Calculated properties

ThCoAu in P63/mmc by r²SCAN (remark: doubtful: the cell and its end members may not have kept one structure) -> alloy formation enthalpy from the P6/mmm parent compounds ThAu2 and ThCo2 111.2 meV/atom
wurtzite CdS in P6_3mc, (11-20) surface, 4.1 Å thick film by r²SCAN -> specific surface energy 0.38 J/m^2
RuO2 in Pa-3, (110) surface, 6.8 Å film by PBEsol -> mean nearest-neighbour distance 1.888 Å, geometric slab thickness excluding atomic radii 6.561 Å, shortest interatomic distance 1.851 Å
CsKSnCl6 in F-43m by PBEsol (remark: doubtful: the cell and its end members may not have kept one structure) -> alloy formation enthalpy from the Fm-3m parent compounds Cs2SnCl6 and K2SnCl6 3.889 meV/atom
Nb3AsP2 in C2, Se substituting for P (site 2 of 3), 1 in 12 by r2SCAN+D3(BJ)-ATM -> theoretical E_gap (HOMO-LUMO) 0.000 eV
Ga2AlAs3 in Cm, neutral Ga-on-Al antisite, 30-atom cell, from the pure elements by MACE-MPA-0 (machine-learned potential) -> formation energy E_f 0.28 eV
Gd2O2Se in P-3m1, (10-11) surface, 12.0 Å thick film by PBEsol -> specific surface energy 1.49 J/m^2
CuZnO2, (110) film, about 8 Å thick ({110} on the underlying tetragonal axes) by PBEsol -> lattice parameter a 3.437 Å, cell parameter along the b axis 7.762 Å, mean nearest-neighbour distance 1.882 Å, height difference Δz between the highest and lowest atoms 5.967 Å
alpha-SnSe in Pnma, sheet, 2 layers by HSEsol -> ionisation energy 4.75 eV [measured: SnSe (orthorhombic (GeS-type, Pnma)): ionisation energy = 4.92 eV ((100) face, XPS secondary cut-off)]
Cd2Mn3Te5 in R3m, (11-20) surface, 9.0 Å thick film by PBEsol (remark: not the ground state) -> work function φ 4.56 eV
InGa2Al2AsSb4 in C2 by PET-OMAD-S (machine-learned potential) -> formation energy -0.14 eV/atom
In3Al2GaN6 in Cm, As_N (site 4 of 4), substituted fraction x = 1/24 by PBEsol -> ΔE_sub 3.28 eV
ZrTa2 in I4/mmm by LDA -> theoretical band gap 0.00 eV
monoclinic LiBO2, V_B^{0}, 32-atom cell, chemical potentials of the pure elements by PBE (remark: doubtful: it includes the strain energy of another functional's geometry) -> formation energy E_f 8.90 eV
AgCu2Sn in Pmn2_1, (100) surface, 6.7 Å thick film by revPBE (remark: doubtful: it includes the strain energy of another functional's geometry) -> specific surface energy 0.66 J/m^2
zinc-blende CuBr by PET-MAD-S 1.6 (machine-learned potential) -> atomic volume 22.5 A^3/atom [measured: volume = 23.09 Å³/atom (diffraction)]